First-principles data

SrReF$_{6}$ in R-3, No. 148 by r2SCAN meta-GGA -> theoretical least direct gap 2.76 eV, theoretical band gap with spin-orbit coupling 2.37 eV
BiAlNi2Zr2 in I-42d by HSE06 hybrid DFT -> theoretical least direct gap 0.67 eV, theoretical band gap with spin-orbit coupling 0.67 eV, theoretical least direct gap with spin-orbit coupling 0.67 eV
Cs$_{2}$K$_{3}$TlBr$_{6}$ in C2/m, No. 12 by HSE06 hybrid DFT -> theoretical least direct gap 4.84 eV, theoretical band gap with spin-orbit coupling 4.48 eV, theoretical least direct gap with spin-orbit coupling 4.48 eV
RbGaBiH in P3m1, No. 156 by HSE06 hybrid DFT -> theoretical least direct gap 0.36 eV, theoretical band gap with spin-orbit coupling 0.00 eV
KOCN (potassium isocyanate) in Ima2, No. 46 by HSE06 hybrid DFT -> theoretical least direct gap 6.47 eV, theoretical band gap with spin-orbit coupling 6.36 eV
AgCdTeBr in R3m, No. 160 by HSE06 hybrid DFT -> theoretical least direct gap 1.72 eV, theoretical band gap with spin-orbit coupling 1.43 eV, theoretical least direct gap with spin-orbit coupling 1.43 eV
ordered HgI$_{0.5}$Br$_{1.5}$ in Pmm2, No. 25 by HSE06 hybrid DFT -> theoretical least direct gap 1.96 eV, theoretical band gap with spin-orbit coupling 1.75 eV, theoretical least direct gap with spin-orbit coupling 1.75 eV
BaSrAuAs in F-43m, No. 216 by r²SCAN+rVV10 -> theoretical least direct gap 1.11 eV, theoretical band gap with spin-orbit coupling 0.71 eV
BiZnCoO$_{5}$ in P2$_{1}$/c, No. 14 by HSE06 hybrid DFT -> theoretical least direct gap 2.00 eV, theoretical band gap with spin-orbit coupling 1.91 eV
C$_{4}$H$_{6}$O$_{3}$ in P2$_{1}$/c, No. 14 by HSE06 hybrid DFT -> theoretical least direct gap 7.93 eV, theoretical band gap with spin-orbit coupling 7.84 eV
Mg$_{2}$TaNi$_{3}$Bi$_{3}$ in Cc, No. 9 by HSE06 hybrid DFT -> theoretical least direct gap 0.60 eV, theoretical band gap with spin-orbit coupling 0.44 eV, theoretical least direct gap with spin-orbit coupling 0.62 eV
Cs$_{3}$Ho$_{2}$TmTe$_{6}$ in C2/m, No. 12 by r²SCAN+rVV10 (remark: 4f levels left out) -> theoretical least direct gap 2.15 eV, theoretical band gap with spin-orbit coupling 1.22 eV, theoretical least direct gap with spin-orbit coupling 1.96 eV
Ag$_{2}$CdGeS$_{4}$ in Pna2$_{1}$, No. 33 by HSE06 hybrid DFT -> theoretical least direct gap 2.01 eV, theoretical band gap with spin-orbit coupling 1.99 eV; vs measured: band gap 2.32 eV (UV/vis/NIR diffuse reflectance)
K$_{2}$SrPbBr$_{6}$ in P2$_{1}$/c, No. 14 by r²SCAN+rVV10 -> theoretical least direct gap 4.36 eV, theoretical band gap with spin-orbit coupling 3.47 eV
La$_{2}$AuGaSe$_{5}$ in Cmc2$_{1}$, No. 36 by HSE06 hybrid DFT -> theoretical least direct gap 1.10 eV, theoretical band gap with spin-orbit coupling 1.03 eV, theoretical least direct gap with spin-orbit coupling 1.03 eV
CsFe$_{4}$HC$_{13}$O$_{13}$ in Cc, No. 9 by HSE06 hybrid DFT -> theoretical least direct gap 2.68 eV, theoretical band gap with spin-orbit coupling 2.68 eV
C9H11NO3S in P-1 by HSE06 hybrid DFT -> theoretical least direct gap 3.33 eV, theoretical band gap with spin-orbit coupling 3.23 eV
Ba3CoScO6 in R-3c by HSE06 hybrid DFT -> theoretical least direct gap 4.54 eV, theoretical band gap with spin-orbit coupling 4.44 eV
K$_{3}$AgGe$_{4}$ in Pmmn, No. 59 by HSE06 hybrid DFT -> theoretical least direct gap 1.73 eV, theoretical band gap with spin-orbit coupling 1.30 eV
Ca$_{3}$Al$_{2}$N$_{4}$ in C2/c, No. 15 by GW (G0W0@r²SCAN) -> theoretical least direct gap 4.42 eV, quasiparticle weight at valence top 0.77, quasiparticle weight at conduction bottom 0.81
C$_{13}$H$_{15}$NO$_{5}$S in P-1, No. 2 by HSE06 hybrid DFT -> theoretical least direct gap 3.50 eV, theoretical band gap with spin-orbit coupling 3.50 eV
C8H6ClN2S2 in P21 by r²SCAN+rVV10 -> theoretical least direct gap 1.47 eV
InPuCl$_{4}$ in C2/c, No. 15 by HSE06 hybrid DFT -> theoretical least direct gap 2.81 eV
AgCu2MgO2(SeO4)2 in P1 by r2SCAN meta-GGA -> theoretical least direct gap 0.42 eV
Cd(VO)$_{2}$(PO$_{4}$)$_{2}$ in Fdd2, No. 43 by HSE06 hybrid DFT -> theoretical least direct gap 3.25 eV
CuCr2O5 in C2/c by HSE06 hybrid DFT -> theoretical least direct gap 1.76 eV
Cs$_{3}$NaCa$_{2}$F$_{9}$ in P-3m1, No. 164 by HSE06 hybrid DFT -> theoretical least direct gap 0.12 eV
LiGa(CO$_{3}$)$_{2}$ in R-3, No. 148 by HSE06 hybrid DFT -> theoretical least direct gap 6.68 eV, theoretical band gap with spin-orbit coupling 5.87 eV
Mg$_{2}$Ge$_{3}$O$_{8}$ in C2/m, No. 12 by HSE06 hybrid DFT -> theoretical least direct gap 5.60 eV, theoretical band gap with spin-orbit coupling 5.32 eV
LiCaRhF6 in P-31c by r2SCAN meta-GGA -> theoretical least direct gap 2.83 eV
Na$_{3}$PmTb$_{2}$Se$_{6}$ in C2/m, No. 12 by HSE06 hybrid DFT (remark: 4f levels left out) -> theoretical least direct gap 3.04 eV
YVS$_{3}$ in Pnma, No. 62 by r2SCAN meta-GGA -> theoretical least direct gap 0.26 eV